Calculated properties

iron disilicide (P4/mmm) by DFT-PBEsol => DOS within ~0.4 eV of EF 0.408 states/eV per atom
Sc₂Co₂Si (P1̄), neutral missing cobalt atom, supercell size: 30 atoms, reference: pure elements by DFT-HSE06 (remark: doubtful: it includes the strain energy of another functional's geometry) => E_f 0.85 eV
ScCo6Ge6 (P6/mmm), (10-11) surface, 3.8 Å film by DFT-r2SCAN => mean distance to the closest neighbouring atom 2.316 Å, z_max − z_min of the slab's atomic positions 4.380 Å, shortest interatomic distance 2.241 Å
CaYPd4Ga2 (P-6m2), neutral Ga vacancy, 32-atom cell by DFT-r2SCAN => average displacement of first-nearest-neighbor atoms away from the defect site -0.001 Å, largest host-atom relaxation distance 0.066 Å
Ti₂Ta (P2₁/m), silver replacing titanium (site 1 of 8), 1 in every 32 substituted by DFT-r2SCAN (remark: doubtful: the cells may differ in a second way, such as a distortion that only some of them made, so their differences needn't come from the stated change) => cell length a 8.470 Å, unit cell dimension b 4.548 Å, c-axis length 11.48 Å, average bond length at the dopant site (14 nearest neighbors) 3.069 Å, volumetric strain based on volume per atom -0.241 %
TaNbV2Ni12 (Fmm2) by SCAN+rVV10 => DOS within ~0.4 eV of EF 0.727 states/eV per atom
KTO (P4mm) by DFT-r2SCAN => mean atomic volume 12.8 Å^3/atom [experiment: KTaO3 (Pm-3m): volume = 12.69 Å³/atom (298 K, diffraction)]
SrMg₂Zn₂In₂ (R3̄m), (112̄0) surface plane, thickness t = 9.2 Å by DFT-r2SCAN => surface formation energy 0.76 J m⁻²
MgV₂O₄ (I4₁/amd), copper replacing vanadium, 1 in every 8 substituted by DFT-r2SCAN => DOS within ~0.4 eV of EF 0.393 states/eV per atom, electron spin polarization in an energy window around EF -1.59 %, net spin magnetisation per cell 0.132 μB, largest local spin magnetic moment μ_spin 1.584 μB
ZnSbI (C2/c), indium replacing zinc, 1 in every 10 substituted by r2SCAN+rVV10 (remark: doubtful) => substitution energy E_sub 0.98 eV
BaSr₄Ca₈ (C2/m) by HISS => theoretical E_gap 0.00 eV
Cu₂HfSe₃ (P2₁/m), 2D sheet, N = 2 layers by HISS+SOC => ionization energy 5.64 eV